First-principles data

Compound; Symmetry; System; Theory; Remark; Result; observed
MoPt; Pmma; -; r2SCAN+SOC; -; volume 15.1 Å³/atom; -
Li2CdGeSe2Te2; Fmm2; +2% (010) biaxial strain; PET-OMat-S+D3(BJ) (machine-learned potential); -; "strain energy per atom 3.765 meV/atom; mean in-plane stress (negative in compression) 1.098 GPa"; -
titanium molybdenum gallium carbide (TiMo2GaC2); P6_3/mmc; -; HSE06 hybrid DFT; -; density of states within about 0.4 eV of the Fermi energy 0.328 states/eV per atom; -
chalcopyrite cadmium germanium diphosphide; I-42d; +0.5% (001) biaxial strain; DFT (PBEsol); -; volume 22.2 Å³/atom; unstrained CdGeP2 (I-42d): volume = 22.15 Å³/atom (diffraction)
K3TaO8; I-42m; -; DFT (PBEsol); -; bulk modulus 35 GPa; -
Co2NiSi3P6; C2; -; DFT (PBEsol); without LO-TO splitting; top zone-centre optical mode 521 cm-1; -
titanium tantalum carbide (TiTa3C2); P3m1; -; r2SCAN meta-GGA; -; heat of formation -0.73 eV per atom; -
Al5NAs4; Imm2; using the Ga5NAs4 cell parameters; PET-OMat-S (machine-learned potential); without LO-TO splitting; top zone-centre optical mode 615 cm-1; -
manganese zinc telluride (MnZn3Te4); P-42m; +1.6% (110) biaxial strain; HSE06 hybrid DFT; -; total magnetic moment per atom 0.00 Bohr magnetons per atom; -
Pt2Se3Te; P3m1; +1% uniaxial strain along [1-100]; r2SCAN+D3(BJ); -; wavenumber of the lowest-lying optical phonon at the Brillouin zone centre (negative if imaginary) 34.40 cm-1; -
lithium cadmium indium selenide (LiCdInSe3); Cm; -1.2% (001) biaxial strain; r2SCAN meta-GGA; -; "cell length a 13.93 Å; unit-cell parameter b 4.184 Å; lattice parameter c 6.098 Å; mass per unit volume 4.865 g/cm³; average distance from each atom to its closest neighbor 2.546 Å; minimum first-shell coordination distance d_min of Se 2.494 Å"; -
Ge2SSe; I41/amd; -; BEEF-vdW; -; wavenumber of the lowest-lying optical phonon at the Brillouin zone centre (negative if imaginary) -137.3 cm-1; -
1T-niobium(IV) selenide; -; -; r2SCAN+D3(BJ); -; "density of states within about 0.2 eV of the Fermi energy 0.599 states/eV per atom; Fermi-surface average of vF 4.556 10⁵ m/s"; -
Ta-Ga-Al compound TaGa2Al3; P-4m2; using the HfGa2Al3 cell parameters; DFT (PBEsol); without LO-TO splitting; top zone-centre optical mode 312 cm-1; -
W4SiC2P; P-6m2; -; r2SCAN meta-GGA; -; volume 12.8 Å³/atom; -
ordered CdS0.25Se0.25Te0.5; R-3m; pressurized to 1.5 GPa; PET-MAD-S 1.6 (machine-learned potential); without LO-TO splitting; top zone-centre optical mode 204 cm-1; -
ordered Cd0.5Mg0.5S0.25Te0.75; Pmm2; -; DFT (PBEsol); doubtful; "mean electronic dielectric constant ε∞ 6.694; average lattice thermal conductivity at 300 K 3.737 W/(m·K); average lattice thermal conductivity of the isotopically pure crystal at 300 K 3.799 W/(m·K); zero-frequency electronic refractive index (directional average) 2.587"; -
RbCaAt3; P63/mmc; -; AM05+SOC; -; calculated band gap 1.81 eV; -
Cd3Se2Te; Imm2; -; r2SCAN meta-GGA; -; heat of formation -0.69 eV per atom; -
Co-Au-Sn compound CoAuSn2; P-3m1; -; DFT-LDA; -; "density of states within about 0.2 eV of the Fermi energy 0.538 states/eV per atom; Fermi-surface average of vF 6.323 10⁵ m/s"; -
Ni2B (dinickel boride); I4/mcm; uniaxially strained by +2.4% along [001]; DFT (PBEsol); -; volume 8.6 Å³/atom; unstrained Ni2B (I4/mcm): volume = 8.82 Å³/atom (diffraction)
cesium potassium actinium telluride (Cs2KAc3Te6); C2/m; -; r2SCAN meta-GGA; doubtful; electron effective mass 0.51 mₑ; -
titanium molybdenum niobium carbide (Ti2MoNbC4); P4mm; -; DFT (PBEsol); -; heat of formation -0.64 eV per atom; -
ScAgGa; P-6m2; -0.75% uniaxial strain along [1-100]; rSCAN; -; calculated band gap 0.00 eV; -